DFT results

At the DFT (r2SCAN) level, BiGaO3 [Cm] shows an electron DOS effective mass of 0.39 m0, a NC (300 K) of 6.2e+18 per cm³, a CB1–CB2 separation of 2.33 eV, a valence-band hole effective mass of 1.1 m0, a hole density-of-states effective mass of 2.2 m0 and an effective density of states in the valence band at 300 K of 8.3e+19 per cm³. According to DFT (r2SCAN), Nb3Se5 [P1] has an elastic constant C44 of 49.7 GPa, an elastic constant C55 of 57.6 GPa, an elastic constant C66 of 49.3 GPa, an elastic constant C14 of 3.8 GPa, an elastic constant C15 of -0.5 GPa and an elastic constant C16 of 2.3 GPa. At the DFT (r2SCAN) level, triclinic Ba2 O7 P2 [No. 1] shows an elastic constant C11 of 73.8 GPa, an elastic constant C12 of 53.2 GPa, an elastic constant C13 of 34.0 GPa, an elastic constant C22 of 104 GPa, an elastic constant C23 of 44.8 GPa and an elastic constant C33 of 130 GPa. At the r2SCAN+rVV10 level, monoclinic C12H13Br2OP [No. 9] shows an average volume of carbon atoms by Bader partitioning of 10.9 Å^3, an average volume of hydrogen atoms by Bader partitioning of 6.4 Å^3, an average volume of phosphorus atoms by Bader partitioning of 5.4 Å^3, an average volume of oxygen atoms by Bader partitioning of 19.0 Å^3 and an average volume of bromine atoms by Bader partitioning of 37.1 Å^3. At the r2SCAN+rVV10 level, La2Hf2O5Te2 [I4/mmm] shows a lanthanum electric field gradient (Vzz) of 8.83 ×10²¹ V/m², a (Vxx − Vyy)/Vzz at the La site of 0.00, a modulus of the lanthanum nuclear quadrupole coupling e²Qq/h of 44.0 MHz, a max. NQR freq. (La) of 9.42 MHz, a hafnium electric field gradient (Vzz) of 11.7 ×10²¹ V/m² and a (Vxx − Vyy)/Vzz at the Hf site of 0.00. At the DFT (r2SCAN) level, orthorhombic Au3 Sr2 Zn1 [No. 69] shows a ΔEf of -0.71 eV atom⁻¹. At the DFT (r2SCAN) level, orthorhombic Ag2 Al1 In1 [No. 25] shows a shear modulus G of 27.3 GPa, a Young's modulus E of 73.8 GPa, a Poisson's coefficient ν of 0.35, a calculated density of 8.04 g/cm³, a K of 80.4 GPa and a Ranganathan–Ostoja-Starzewski anisotropy index of 1.7. According to r2SCAN+rVV10, orthorhombic Br2 In1 [No. 52] has an average In Bader charge of 1.11 e and an average Br Bader charge of -0.56 e. At the r2SCAN+U level, rhombohedral Cl1 H3 Ni2 O3 [No. 166] shows a nickel 3d occupation number per atom of 8.2, a DOS-weighted average of E − E_VBM over occupied Ni 3d states of -2.95 eV, an oxygen 2p occupation number per atom of 5.2, a DOS-weighted average of E − E_VBM over occupied O 2p states of -4.01 eV, a hydrogen 1s occupation number per atom of 0.3 and a DOS-weighted average of E − E_VBM over occupied H 1s states of -6.68 eV. At the DFT (r2SCAN) level, monoclinic Ag1 Ca2 Pd1 [No. 11] shows a ρλ along the worst axis of 21.8 ×10⁻¹⁶ Ω m². At the DFT (r2SCAN) level, rhombohedral Ba2 Li7 [No. 166] shows an average volume of lithium atoms by Bader partitioning of 5.5 Å^3 and an average volume of barium atoms by Bader partitioning of 45.3 Å^3. According to r2SCAN shifted to the HSE06 gap, Cs2Na2IrO4 [C2/m] has a refractive index n for 589 nm light polarised at 25° to the c axis of 2.01, a principal refractive index at 589 nm (26° from b) of 2.08 and an index of refraction at 9° to the a-axis for a wavelength of 589 nm of 2.16. At the DFT (r2SCAN) level, Mg6MnSe8 [Fm-3m] shows a ΔEf of -1.28 eV atom⁻¹. At the DFT (r2SCAN) level, Y3Pt3Al [Cmcm] shows a ΔEf of -1.24 eV atom⁻¹. According to DFT (r2SCAN), tetragonal Ga3 Rh4 Sn1 [No. 139] has a ρλ along the worst axis of 16.1 ×10⁻¹⁶ Ω m². At the r2SCAN+U level, FeP4O11 [P21/c] shows a computed minimum direct energy gap of 3.34 eV. According to DFT (r2SCAN), BaNi2In5 [Immm] has a Re(ε) at 633 nm of -3.8 and an ε2 at 633 nm of 15. At the DFT (r2SCAN) level, monoclinic Au2 Ca3 Ge4 [No. 12] shows a cell volume per atom of 22.8 A^3/atom. At the DFT (r2SCAN) level, trigonal Ir1 Ni2 Zn3 [No. 164] shows a bandgap calculated with spin–orbit coupling (SOC) of 0.00 eV. At the r2SCAN+rVV10 level, berndtite (SnS2) [No. 164] shows an elastic constant C11 of 135 GPa, an elastic constant C12 of 35.9 GPa, an elastic constant C13 of 11.4 GPa, an elastic constant C33 of 28.3 GPa, an elastic constant C44 of 9.1 GPa and an elastic constant C14 of -1.0 GPa. When it is measured, the C33 is 39 GPa (2H (also labelled 1T), trigonal berndtite, single crystal, 295 K, rho*v_L^2 from time-domain Brillouin scattering velocity). According to DFT (r2SCAN), Ca2Pd2Ga [Immm] has a shear modulus G of 29.4 GPa, a Young's modulus E of 77.2 GPa, a Poisson's coefficient ν of 0.31, a calculated density of 5.60 g/cm³, a K of 65.6 GPa and a Ranganathan–Ostoja-Starzewski anisotropy index of 0.61. At the r2SCAN+rVV10 level, triclinic C10H9NO3S [No. 2] shows an E_hull of 278 meV atom⁻¹, an atomisation energy per atom of 4.97 eV atom⁻¹ and a calculated density of 1.54 g/cm³. According to hybrid DFT (HSE06), Mg2ZnIrO6 [R3] has a computed minimum direct energy gap of 2.00 eV. According to DFT (r2SCAN), tetragonal Ga4 Pr9 [No. 87] has a cell volume per atom of 30.0 A^3/atom.